{"formula": "ordered Ge1.5Si1.5N4", "sg": "Pm", "xc": "DFT (PBE)", "theoretical minimum direct band gap [eV]": 3.217}
{"formula": "GeSi2N4", "sg": "P2_1/m", "case": "(001) biaxial strain, ε = +1.6%", "xc": "DFT (PBE)", "direction-averaged in-plane stress σ_ip (positive for tension) [GPa]": 6.149}
{"formula": "GaAl4P5", "sg": "Cm", "case": "-1% biaxial strain in the (001) plane", "xc": "PBE0@PBE", "theoretical VBM–CBM gap [eV]": 2.79}
{"formula": "titanium orthosilicate", "sg": "C2/m", "case": "+3% strain along [010], no Poisson relaxation", "xc": "PET-MAD-S 1.6+D3(BJ) (machine-learned potential)", "strain energy [meV atom⁻¹]": 10.48, "σ_uniaxial (tensile > 0) [GPa]": 10.78}
{"formula": "zinc telluride", "sg": "F-43m", "xc": "GW (G₀W₀@PBE)", "theoretical minimum direct band gap [eV]": 1.948, "measured": "band gap 2.26 eV"}
{"formula": "lead(II) zirconate", "sg": "P4mm", "xc": "HSEsol", "theoretical VBM–CBM gap [eV]": 3.08}
{"formula": "Re3B", "sg": "Cmcm", "case": "at 20 GPa", "xc": "LAK", "mean density of states in a window of roughly ±0.2 eV centred on E_F [states/eV per atom]": 0.494}
{"formula": "Cd2CuMn", "sg": "P4/mmm", "case": "(001) biaxial strain, ε = -2.4%", "xc": "MACE-MPA-0 (machine-learned potential)", "volume per atom [Å³ per atom]": 17.0}
{"formula": "PtPdAu2", "sg": "P2/m", "case": "+1.5% uniaxial strain along [001]", "xc": "EAM (force field)", "strain energy [meV atom⁻¹]": 0.960, "σ_uniaxial (tensile > 0) [GPa]": 1.278}
{"formula": "ordered Ge0.25Si0.75O2", "sg": "P2/m", "xc": "PET-OMat-S (machine-learned potential)", "volume per atom [Å³ per atom]": 8.5}
{"formula": "ordered Ba0.5Ca0.5NbO3", "sg": "P4/mmm", "case": "(001) biaxial strain, ε = -3%", "xc": "DFT (PBEsol)", "lattice parameter along the a axis [Å]": 3.906, "lattice parameter c [Å]": 8.196, "density ρ [g/cm3]": 6.097, "average nearest-neighbor distance [Å]": 2.134, "shortest Ca nearest-neighbour distance [Å]": 2.762, "distance from Ca to its farthest first-shell neighbor [Å]": 2.772}
{"formula": "Bi2WO6", "sg": "Cmce", "case": "+2% uniaxial strain along [001]", "xc": "DFT (PBEsol)", "strain energy [meV atom⁻¹]": 3.305, "σ_uniaxial (tensile > 0) [GPa]": 4.118}
{"formula": "SnPbO2", "sg": "P4/nmm", "case": "biaxially strained by +1.6% in the (001) plane, cell otherwise fixed", "xc": "PET-OMAD-S+D3(BJ) (machine-learned potential)", "remark": "without LO-TO splitting", "ω_max(Γ) [cm^-1]": 475}
{"formula": "GaIn2As3", "sg": "Imm2", "xc": "PET-MAD-S 1.6 (machine-learned potential)", "formation energy per atom [eV atom⁻¹]": -0.39}
{"formula": "β-disodium disulfide", "sg": "P6_3/mmc", "case": "(0001) biaxial strain, ε = +3%", "xc": "CHGNet 0.3.0 (machine-learned potential)", "strain energy [meV atom⁻¹]": 4.093, "direction-averaged in-plane stress σ_ip (positive for tension) [GPa]": 0.922}
{"formula": "ordered Hf0.5Zr0.5S2", "case": "sheet", "xc": "DFT-LDA", "E_vac − E_VBM [eV]": 6.62}